When zinc(II) oxide (+2% biaxial strain in the (0001) plane, other dimensions held) is calculated with Tersoff (force field), the elastic strain energy is 9.289 meV atom⁻¹ and the direction-averaged in-plane stress σip (positive for tension) is 6.064 GPa.

When C (Fd-3m) (at 8 GPa) is calculated with GGA-PBE, the computed band-gap energy is 4.18 eV. Experimentally, C (diamond, Fd-3m) at ambient pressure has a band gap of 5.5 eV.

When lanthanum aluminum germanide (I41md) (at 1.5 GPa) is calculated with GGA-PBEsol, the relative volume change is -1.829 %.

We ran GGA-PBEsol on stannite-type Cu2CdSnTe4 and found that its mean atomic volume is 29.5 Å^3/atom.

When InAlP2 (P-4m2) (+2.4% biaxial strain in the (100) plane) is calculated with GGA-PBEsol, the bulk modulus B is 66 GPa.

When B2 AuZn (Pm-3m) (at 20 GPa) is calculated with rev-vdW-DF2, the computed band-gap energy is 0.00 eV. Experiment gives AuZn (CsCl type, Pm-3m) at ambient pressure a band gap of 0 eV (a metal, no gap).

We ran SevenNet-0 (machine-learned potential) on PtCuAl3 (P3m1) and found that its mean atomic volume is 15.7 Å^3/atom.

When sphalerite (zinc sulphide) is calculated with GLLB-SC, the computed band-gap energy is 3.74 eV. In experiments on it, the band gap is 3.7 eV (sphalerite, 0 K).

We ran GGA-PBEsol on HfSiC2 (P3m1) (-1.6% uniaxial strain along [1-100]) and found that its a-axis lattice constant is 3.327 Å, its unit-cell parameter c is 5.357 Å, its ρ_calc is 7.387 g/cm^3, its average nearest-neighbor distance ⟨dNN⟩ is 1.938 Å, its shortest Si–neighbor distance in the first coordination shell is 1.851 Å and its largest Si–ligand distance in the first coordination shell is 2.004 Å.

We ran r²SCAN on InGa3Sb4 (P-43m) and found that its ΔH_mix relative to GaSb (F-43m) and InSb (F-43m) is 15.11 meV atom⁻¹.

We ran r²SCAN on Pb (Fm-3m) and found that its a-axis lattice constant is 4.986 Å, its ρ_calc is 11.10 g/cm^3, its average nearest-neighbor distance ⟨dNN⟩ is 3.526 Å and its average distance from Pb to its 12 nearest neighbors is 3.526 Å. In experiments on Pb (Fm-3m), a = 4.939 Å (fcc, 293 K) and the density is 11.36 g/cm³ (fcc).

When AuInSb (P4/nmm) is calculated with SevenNet-0 (machine-learned potential), the E_form is -0.12 eV per atom.

We ran optB88-vdW on NiRu (R-3m) (on the lattice of NiCu) and found that its near-Fermi-level density of states (DOS, window half-width ≈ 0.2 eV) is 1.152 states/eV per atom, its average vF is 4.060 10⁵ m/s and its highest spin moment of any atom is 0.000 Bohr magnetons.

We ran vdW-DF-cx on zinc-blende cadmium selenide (F-43m) (+2.4% biaxial strain in the (001) plane) and found that its elastic strain energy is 3.587 meV atom⁻¹ and its direction-averaged in-plane stress σip (positive for tension) is 0.816 GPa.

We ran GGA-PBEsol on delafossite silver indium oxide (R-3m) (+1% biaxial strain in the (0001) plane) and found that its a-axis lattice constant is 3.307 Å, its unit-cell parameter c is 18.73 Å, its ρ_calc is 7.153 g/cm^3, its average nearest-neighbor distance ⟨dNN⟩ is 2.094 Å, its shortest Ag–neighbor distance in the first coordination shell is 2.065 Å and its largest Ag–ligand distance in the first coordination shell is 2.065 Å. Experimentally, unstrained AgInO2 (3-layer polytype, R-3m) has a = 3.277, c = 18.887 Å (powder XRD).

We ran PET-OMAD-S (machine-learned potential) on HgZnTe2 (P3m1) and found that its G_Hill is 15.74 GPa, its E_VRH is 42.10 GPa, its c11 is 63.42 GPa, its c12 is 35.28 GPa, its c13 is 27.99 GPa and its c33 is 80.31 GPa.